Calculated properties

1. LaNiAsO (P4/nmm): r2SCAN E_form -2.05 eV atom⁻¹
2. BaPtBr6 (F-43m): r²SCAN+rVV10 maximum eigenvalue of the hole effective-mass tensor 1.44 m_0, splitting between the top two valence bands at the VBM 0.00 eV, smallest splitting between the lowest and next conduction bands near the conduction band minimum 1.30 eV, smallest energy separation to the next band among states near the valence band maximum 0.00 eV, heaviest directional mass among electrons and holes 1.44 m_0, DOS effective mass (electron or hole, whichever is larger) 5.51 m_0
3. SrAuSb (P6₃/mmc): r2SCAN E_form -1.02 eV atom⁻¹
4. Tl₂Nb₃S₆ (R32): r²SCAN+rVV10 lowest of the three principal plasma energies 0.21 eV, α_sol (flat surface) 66 %, localized surface plasmon resonance quality factor −ε_1/ε_2 at 633 nm 0.00, R(633 nm) 27 %
5. CaNi₂Si (Pnma): r2SCAN RMS Fermi velocity v_F,rms 3.19 10⁵ m/s
6. LiH₂SI (Pmma): HSE06 calculated minimum direct band gap 4.97 eV
7. LiTaMoO₆ (R3): DD-r²SCANH with spin-orbit coupling calculated bandgap energy 4.39 eV
8. Sr₅Ca₄C₉S₃ (P2₁): r2SCAN E_form -0.81 eV atom⁻¹
9. Li₁₂SnSb₃ (Pm3̄m): r2SCAN r2SCAN electron-phonon resistivity at 300 K in the lowest-resistivity direction 46.61 uOhm cm, r2SCAN electrical resistivity anisotropy ratio (max/min) 1, phonon-limited resistivity at 77 K from the Ziman formula (r2SCAN) 5.88 uOhm cm, temperature coefficient of resistivity (TCR) due to electron-phonon scattering at 300 K, calculated with r2SCAN 0.398 % per K, r2SCAN Drude scattering time τ at 300 K 11.4 fs, ħω_p (r²SCAN) 3.04 eV
10. (NO₂F)(ClF₅) (Cm): r²SCAN+rVV10 E_form -0.64 eV atom⁻¹
11. LuAlF₆ (C2/m): r²SCAN, of the electrons alone, at long wavelengths refractive index n 1.396, birefringence Δn 0.001
12. ThIrAu (P4/nmm): r2SCAN V/N 21.4 A^3/atom
13. Cu2P2SeS (P21/m): r2SCAN mass density 4.54 g/cm³, energy relative to competing phases 9 meV atom⁻¹, E_coh 3.58 eV atom⁻¹, total density of states (TDOS) at E_F 0.11 per eV per atom
14. As₃PS₆ (P1): r²SCAN+D4 static relative permittivity 8.4
15. ScTiN₂ (I4₁/amd): HSE06 calculated bandgap energy 0.00 eV
16. RbCuSe (P6₃/mmc): HSE06 E_form -0.81 eV atom⁻¹
17. GeSb2 (Pnma): r2SCAN E_form 0.07 eV atom⁻¹
18. α-calcium fluoride: r2SCAN static relative permittivity 7.2; vs experiment: static permittivity = 6.7 (fluorite, 293 K)
19. AgAlSnTe4 (I-4): r²SCAN+rVV10 mass density 5.51 g/cm³, energy relative to competing phases 10 meV atom⁻¹, E_coh 3.22 eV atom⁻¹
20. delafossite CuInO2 (R-3m): r2SCAN (remark: without LO-TO splitting) highest Γ-point phonon frequency 671 cm⁻¹; vs experiment: highest zone-centre phonon = 678 cm⁻¹ (3-layer polytype, powder, Raman)
21. YBeBO₄ (I4̄): HSE06 calculated minimum direct band gap 7.64 eV
22. CsYZnTe₃ (Cmcm): r2SCAN V/N 36.9 A^3/atom; vs experiment: volume = 35.46 Å³/atom (153 K, diffraction)
23. KPt₅(CN)₁₁ (C2): HSE06, on the structure from r²SCAN, of the electrons alone, at long wavelengths birefringence Δn calculated with HSE06 0.480, index of refraction calculated with HSE06 1.764
24. Pd₂InSb (Fm3̄m): r2SCAN mass density 10.10 g/cm³, E_coh 3.60 eV atom⁻¹, total density of states (TDOS) at E_F 0.41 per eV per atom
25. Fe2P-type Mn2P (P-62m): r2SCAN spin polarization of the current (negative for minority spin) -1 %, minimum plasma frequency over all directions 2.44 eV, largest plasma energy ħω_p along any direction 2.69 eV, ρ_0λ 21.7 10⁻¹⁶ Ω m², ρ_0λ along the optimal transport axis 19.5 10⁻¹⁶ Ω m², ρ × λ (worst-case axis) 23.0 10⁻¹⁶ Ω m²
26. SrMg₂Zn₂ (I4/mmm): PBEsol V/N 23.4 A^3/atom
27. LaAuZnAsP (P3m1): PBE mass density 7.64 g/cm³, energy relative to competing phases 10 meV atom⁻¹, E_coh 3.72 eV atom⁻¹, total density of states (TDOS) at E_F 0.03 per eV per atom
28. RaPbBr4 (P4/mmm): r²SCAN+rVV10 mass density 5.74 g/cm³, energy relative to competing phases 54 meV atom⁻¹, E_coh 3.51 eV atom⁻¹
29. SbB₅As₄O₂₀ (I4̄): an optimally tuned hybrid with spin-orbit coupling calculated bandgap energy 7.41 eV
30. RbSbCl₂F₂ (P2₁/m): r2SCAN E_form -2.10 eV atom⁻¹
31. Cs2Na3(CN2)2(N3) (P1): r2SCAN high-frequency relative permittivity 2.67, frequency of the lowest-lying optical mode 37 cm⁻¹, wavenumber of the highest vibrational mode at the Brillouin zone center with TO–LO splitting 2160 cm⁻¹, vibrational frequency of sodium moving in phase with its own copies 196 cm⁻¹
32. Cs₂AgAuI₄ (Cm): a learned potential, on a structure that the potential relaxed and DFT didn't MLIP-relaxed volume (no DFT relaxation) 42.82 A^3/atom, MLIP formation energy (MLIP-relaxed structure, no DFT relaxation) -0.933 eV atom⁻¹, ML-potential decomposition energy (negative if stable, structure relaxed by the potential and not by DFT) 64 meV atom⁻¹